Benchmark for AsSe6IF6 (P2/c)

Volume: calculated: r2SCAN+rVV10 21.98 Å³/atom | measured: 22.54 Å³/atom (diffraction)